K2Li2AsBr (space group R3m), at 1 GPa by GGA-PBEsol => ΔV/V0 -6.153 %
ZnGeN2 (space group R3m), +1% uniaxial strain along [0001] by MS2 => calculated band gap 0.00 eV [experiment: unstrained ZnGeN2 (beta-NaFeO2-type orthorhombic, Pna21): band gap 3.4 eV (powder, UV-vis diffuse reflectance)]